## PdPtSc₂, slab model of the (110) surface, thickness ≈ 9 Å
HISS+SOC results
WF: 3.7 eV

## (112̄0)-oriented NSc₂Y surface (space group No. 166), film thickness 9.7 Å
HSE06 results
WF: 3.2 eV

## FeIrGa (space group P-62m), (10-10) surface, 4.1 Å film
PBEsol results
WF: 4.9 eV

## Mn₂Zn₅, slab model of the (001) surface, ~10 Å slab cut parallel to {11-23} of the hexagonal parent structure, with Cr occupying the outermost Mn sites
HSE06 results
WF: 3.8 eV

## (001)-oriented B1 plutonium monoantimonide surface, film thickness 9.2 Å
PBEsol results
WF: 4.0 eV

## (112̄0)-oriented Hg₂La surface (space group No. 191), film thickness 12.5 Å
PBEsol results
WF: 3.9 eV

## (100)-oriented Nb₃Ni₅Sb₅ surface (space group No. 5), film thickness 13.8 Å
r2SCAN results
remark: doubtful: the k-mesh, or the interpolation on it, may be too coarse
WF: 4.5 eV

## (112̄0)-oriented BiN₂SnTi₄ surface (space group No. 187), film thickness 8.0 Å
LDA results
WF: 4.0 eV

## (112̄0)-oriented F₂TlV surface (space group No. 166), film thickness 9.8 Å
PBEsol results
WF: 3.2 eV

## CoRu₄, slab model of the (0001) surface, ~11 Å thick ({111} of the parent cubic lattice), outermost Ru replaced by Fe
MS-B86bl results
remark: doubtful
WF: 4.2 eV

## (0001)-oriented Ag₈Cu surface (space group No. 148), film thickness 20.8 Å
r2SCAN results
WF: 4.3 eV

## (001)-oriented NaCl-type neptunium monosulfide surface, film thickness 10.8 Å
MVS results
WF: 2.2 eV

## (100)-oriented Al₃BaZn surface (space group No. 119), film thickness 11.2 Å
HSE06 results
WF: 3.5 eV

## YZnRhGe2 (space group I-4m2), (100) surface, 4.0 Å film
r²SCAN+rVV10 results
WF: 4.0 eV

## (100)-oriented CaFeIrP₂ surface (space group No. 119), film thickness 3.9 Å
PBEsol results
remark: doubtful: the cells may differ in a second way, such as a distortion that only some of them made, so their differences needn't come from the stated change
WF: 4.0 eV

## (101)-oriented Ge₂Ru₃V surface (space group No. 123), film thickness 8.5 Å
HSE06 results
remark: doubtful
WF: 4.3 eV

## (100)-oriented ThZn₄ surface (space group No. 139), film thickness 6.3 Å
r2SCAN results
WF: 4.0 eV

## HfSe₈V₂Zr (space group No. 12), ultrathin sheet, 1L
HSE12s results
remark: doubtful: this k-mesh is coarse for a metal
WF: 6.4 eV

## PtSe₄, iridium substitutional on platinum in a sheet, 1 of 4 replaced
r²SCAN+rVV10 results
WF: 5.2 eV

## α-WB (space group I41/amd), (100) surface, 4.7 Å film
HSEsol results
WF: 4.6 eV

## (110)-oriented Pd₂ScY surface (space group No. 123), film thickness 4.7 Å
MS-PBEl results
WF: 3.0 eV

## PdAu (space group Pmma), (100) surface, 4.7 Å film
r²SCAN+SOC results
WF: 5.4 eV

## (110)-oriented Hf₂RuZn surface (space group No. 123), film thickness 13.6 Å
r²SCAN+SOC results
WF: 4.3 eV

## (001)-oriented rock-salt indium monoselenide surface, film thickness 14.5 Å
HSE06 results
WF: 4.2 eV
measured: InSe (R3m): work function = 4.5 eV ((001) face, XPS secondary-electron cutoff)

## YAuCuSi2, (100) film, about 10 Å thick, with Pd for the outermost Au
HISS results
WF: 4.4 eV

## Pt₃Se₄Te₂, indium substitutional on platinum (next to 3 Se and 3 Te) in a sheet, 1 of 9 replaced
HSE06 results
remark: doubtful
WF: 5.0 eV

## (101̄1)-oriented Co₆W₇ surface (space group No. 166), film thickness 12.2 Å
r2SCAN results
WF: 4.6 eV

## (100)-oriented FeGaPt₃ surface (space group No. 15), film thickness 8.7 Å
r²SCAN+rVV10 results
WF: 5.1 eV

## (010)-oriented AuCaSr₂ surface (space group No. 62), film thickness 20.6 Å
optB86b-vdW results
WF: 2.7 eV

## Hf₃S₂SeTe₃ (space group No. 157), ultrathin sheet, 3-layer stack
LDA results
remark: doubtful
WF: 5.0 eV

## (110)-oriented AlPtRuTi surface (space group No. 99), film thickness 11.1 Å
HSE06 results
WF: 4.6 eV

## (100)-oriented AgCuNiSn surface (space group No. 40), film thickness 8.7 Å
HSEsol results
WF: 4.7 eV